{"formula": "TiFeCoGe", "sg": "F-43m", "case": "double counting: fixed, kelvin: 600", "xc": "PBEsol+DMFT at 600 K with a fixed double counting", "magnetic-ion contribution to the states at the poorer edge of the DMFT gap (0 if there is no gap or a wide band sets it) [%]": 0.0}
{"formula": "trigonal bismuth telluroiodide", "sg": "P3m1, No. 156", "observed": "BiTeI (P-3m1): band gap = 0.38 eV", "xc": "HSE06 hybrid DFT", "calculated minimum direct band gap [eV]": 1.62}
{"formula": "Pd2Al2Si", "sg": "P-3m1", "xc": "r2SCAN meta-GGA", "magnetic moment per atom [μB/atom]": 0.00}
{"formula": "kesterite-type copper zinc germanium sulfide", "observed": "band gap = 2.25 eV (single crystal, spectroscopic ellipsometry at room temperature)", "xc": "HSE06 hybrid DFT", "calculated Eg [eV]": 1.88}